Calculated properties

Sn2SbVO6 (Pmm2), at the lattice parameters of Pb2SbVO6; PBEsol; DOS within ~0.2 eV of E_F 0.238 states/eV per atom; degree of spin polarisation around E_F 73.50 %; maximum site-projected spin moment 1.087 μB
NiIr (Fd-3m); MACE-MPA-0 (machine-learned potential); average volume per atom 13.0 Å³/atom
LaFe2AsN (Cmcm), (100) in-plane biaxial strain of +2%; PBEsol; average volume per atom 14.3 Å³/atom
SnSi3C2Ge2 (Cm), (010) in-plane biaxial strain of -0.5%; PBE; DOS within ~0.2 eV of E_F 0.261 states/eV per atom; strain energy per atom 0.528 meV per atom; mean in-plane normal stress in the tension-positive convention -0.901 GPa
AgBi2 (P6/mmm); SevenNet-l3i5 (machine-learned potential) (remark: doubtful: the cell is unstable against strain in DFT); elastic stiffness c11 42.80 GPa; elastic stiffness c12 76.38 GPa; elastic stiffness c13 26.73 GPa; elastic stiffness c33 57.66 GPa; elastic stiffness c44 -6.81 GPa
rock-salt CdS (Fm-3m), started as rocksalt; PBE+D4; E_f -0.64 eV per atom [experimental value: CdS (wurtzite, P63mc): formation enthalpy = -144.3 kJ/mol (298 K)]
ScLuAl2O6 (I-42m); LAK (remark: doubtful: it includes the strain energy of another functional's geometry); E_f -3.46 eV per atom
Pt3Fe (Pm-3m), at the lattice parameters of Ni3Fe; PBE; elastic Debye temperature θ_D 506.1 K
Ge5S7Se3 (P3m1); PBE+D3(BJ); E_f -0.29 eV per atom
WC-type NbN, +1.2% shear deformation between [1-100] and [11-20]; PBEsol; DOS within ~0.2 eV of E_F 0.123 states/eV per atom; strain energy per atom 0.916 meV per atom; σ_shear 2.287 GPa
SrNb3C6 (R3m); r2SCAN; DOS within ~0.2 eV of E_F 0.375 states/eV per atom
γ-HFeO2 (Cmcm); r2SCAN (remark: not the ground state); lattice constant a 3.047 Å; lattice parameter c 3.906 Å; minimum first-shell distance around Fe 1.989 Å; maximum first-shell bond length around iron 2.087 Å [experimental value: a = 3.08, b = 12.5, c = 3.87 Å (295 K, on the paper's own axes)]